DFT results

With HSE06@PBE, we obtain for the (100) surface of ordered Hf₀.₅Zr₀.₅S₂ (space group #119) (5.1 Å film) a calculated band gap of 2.41 eV.
Measurements on bulk FeS (phase not stated) find a band gap of 0.1 eV. With r2SCAN+rVV10, we obtain for a sheet of mackinawite (FeS) (space group P4/nmm) (5 layers) (remark: doubtful) a calculated band gap of 0.00 eV.
Experiment gives bulk PbS0.5Se0.5 (alloy, Fm-3m) a band gap of 0.33 eV (300 K). With HSE06@PBE, we obtain for the (100) surface of ordered PbS₀.₅Se₀.₅ (space group #129) (8.6 Å film) a calculated band gap of 1.57 eV.
Calculations on Al₂InN₃ (space group #36) with GGA-PBE yield a calculated band gap of 2.16 eV.
Calculations on ordered AlAs₀.₅P₀.₂₅Sb₀.₂₅ (space group #8) with PBEsol0 yield a calculated band gap of 2.11 eV.
With PBE0@PBE, we obtain for ordered In₂Sn₀.₅Ge₀.₅SiO₇ (space group #8) a calculated band gap of 4.70 eV.
Calculations on cubic antiperovskite OSnSr₃ with HSE yield a calculated band gap of 0.21 eV.
With rev-vdW-DF2, we obtain for Br₄Zr (space group #13) a calculated band gap of 2.69 eV.
When bulk GaSb (zincblende, F-43m) is measured, the band gap is 0.81 eV (4 K). With r²SCAN, we obtain for the (100) surface of GaSb (space group #119) (8.3 Å film) a calculated band gap of 0.00 eV.
With GGA-PBEsol, we obtain for a thin film exposing the (10-10) face of AuLiSn (about 8 Å thick, with Mg for the outermost Sn) a calculated band gap of 0.00 eV.
Calculations on the (100) surface of SeTe₅ (space group #5) (5.8 Å film) with DFT-LDA yield a calculated band gap of 0.24 eV.
In the lab, GaP (P63mc) shows a band gap of 2.19 eV (nanostructure, film, 10 K, photoluminescence excitation). Calculations on the (10-10) surface of wurtzite GaP (6.6 Å film) with HSE06@PBE yield a calculated band gap of 2.11 eV.
Calculations on Al₈Nb₂Ti (space group #12) with r2SCAN+rVV10 yield a calculated band gap of 0.00 eV.
With GGA-PBEsol, we obtain for the (11-20) surface of NiSeTe (space group #156) (3.7 Å film) (remark: doubtful: the gap is so narrow that the bands may be crossed or inverted) a calculated band gap of 0.05 eV.
With PBEsol+U, we obtain for PrYH6 (space group P4/mmm) a calculated band gap of 0.00 eV.
Experiment gives BN (P-6m2) an optical gap of 6.1 eV (film, 1 layer, 10 K, deep-UV reflectance and photoluminescence). Calculations on an ultrathin sheet of BN (space group #187) (2 layers) with HSE yield a calculated band gap of 5.72 eV.